MgO4V2 (I41/a) was studied in r²SCAN+U, where its shear modulus equals 71 GPa and its Young's modulus equals 187 GPa.

Within r²SCAN, LiAlO2 (I-42d) is found to have a shear modulus of 60 GPa and a Young's modulus of 150 GPa.

Br3In (P-3) was studied in r²SCAN, where its shear modulus equals 10 GPa and its Young's modulus equals 25 GPa.

SiTeZr (P4/nmm) was studied in r²SCAN+D4, where its shear modulus equals 40 GPa and its Young's modulus equals 94 GPa.

Within r²SCAN, AlF6Ga (P312) is found to have a shear modulus of 68 GPa and a Young's modulus of 165 GPa.

BaBr4Zn (Pnna) was studied in r²SCAN, where its shear modulus equals 9 GPa and its Young's modulus equals 24 GPa.

Within r²SCAN+rVV10, As4CdGa2Sn (I-4) is found to have a shear modulus of 35 GPa and a Young's modulus of 89 GPa.

BiLa2Li3O12Te2 (I4122) was studied in r²SCAN, where its shear modulus equals 56 GPa and its Young's modulus equals 144 GPa.

Within r²SCAN+rVV10, Ca3Te4Y (Cmmm) is found to have a shear modulus of 30 GPa and a Young's modulus of 74 GPa.

Ra7Th(BO3)6 (R-3) was studied in r²SCAN, where its shear modulus equals 24 GPa and its Young's modulus equals 60 GPa.

C2FePa (P4/nmm) was studied in r²SCAN, where its shear modulus equals 113 GPa and its Young's modulus equals 290 GPa.

Within r²SCAN, As4FeMn5 (C2/m) is found to have a shear modulus of 39 GPa and a Young's modulus of 99 GPa.

B5BeZr3 (P-6m2) was studied in r²SCAN, where its shear modulus equals 204 GPa and its Young's modulus equals 469 GPa.

BeAl2Se4 (Pnma) was studied in r²SCAN+rVV10, where its shear modulus equals 45 GPa and its Young's modulus equals 113 GPa.

Within r²SCAN+rVV10, O4TiZr (C2/c) is found to have a shear modulus of 98 GPa and a Young's modulus of 257 GPa. Experiment gives O4TiZr (alloy, Pbcn) a Young's modulus of 161 GPa (impulse excitation on ceramics of several porosities).

K6Na6WO6 (R-3) was studied in r²SCAN, where its shear modulus equals 4 GPa and its Young's modulus equals 12 GPa.